Calculated properties

LDA+SOC gives La2Pd4GaAl3 (P-4m2) (-2.4% uniaxial strain along [001]) (remark: doubtful) an energy difference ΔE with respect to the unstrained lattice of 1.446 meV per atom. PBEsol gives MnNiSn (P6₃/mmc) a total magnetic moment per atom of 1.1 μ_B/atom. HSEsol predicts that ZrW₂S₈ (P3̄m1) has a calculated energy band gap of 1.2 eV. r2SCAN+D3(BJ) gives C6H12N2O8 (P-1) (at 6 GPa) a directionally averaged hole effective mass (harmonic mean) of 1.801 m_0. G0W0+BSE predicts that Ca₃CdO₄ (Pmmm) has a R(589 nm) of 12.19 % and a refractive index at a wavelength of 589 nm of 2.073. HSE06 predicts that In₂Al₆As₇Sb (P3m1) has a calculated energy band gap of 0.3 eV. optPBE-vdW gives BaAgP (P6₃/mmc) a volume of 27 Å³ per atom. When it is measured, the volume is 25.76 Å³/atom (diffraction). PBEsol+D3(BJ) gives U₂Cu₄Bi₅ (I4/mmm) (remark: not the ground state) a total magnetic moment per atom of 0.4 μ_B/atom. HSE06+D3(BJ) gives BiI₂ (C2/m) a calculated energy band gap of 1.3 eV. PET-OMat-S (machine-learned potential) gives MnPt2Ni3 (Pmmm) (remark: without LO-TO splitting) a highest phonon wavenumber at q = 0 (without LO–TO splitting) of 243 cm^-1. r²SCAN predicts that ScNi (Pm3̄m) (remark: without LO-TO splitting) has a highest phonon wavenumber at q = 0 (without LO–TO splitting) of 202 cm^-1. LDA gives LiAlS₂ (R3m) an average electron effective mass of 0.37 m_0. BEEF-vdW predicts that LiAuSe (Cmcm) (remark: doubtful: it relaxed to a cell whose proportions differ from the given one's by over 8%) has a directionally averaged hole effective mass (harmonic mean) of 1.197 m_0, a polycrystalline shear modulus in the Voigt-Reuss-Hill approximation of 5.90 GPa, an E_Hill of 16.27 GPa, a Voigt-Reuss-Hill Poisson ratio ν_VRH of 0.380 and a longitudinal acoustic velocity (polycrystalline average) of 2.241 km/s. SevenNet-0 (machine-learned potential) predicts that chalcopyrite CuGaSe₂ ((110)-plane biaxial strain: +1.6%) has a volume of 23 Å³ per atom. In experiments on unstrained CuGaSe2 (I-42d), the volume is 21.76 Å³/atom (293 K, diffraction). AK13 gives Zn₃STe₂ (P3m1) an average electron effective mass of 0.28 m_0. HSE06 predicts that Ga₃Al₄BN₈ (P3m1) has a calculated direct band gap of 4.164 eV.